{"compound": "ytterbium hexaboride (YbB6)", "space_group": "Pm-3m, No. 221", "method": "BLYP", "volume per atom [A^3/atom]": 10.2}
{"compound": "palladium(II) selenide (PdSe)", "space_group": "P42/mbc, No. 135", "method": "optB88-vdW", "volume per atom [A^3/atom]": 20.6, "lab value": "volume = 19.50 Å³/atom (153 K, diffraction)"}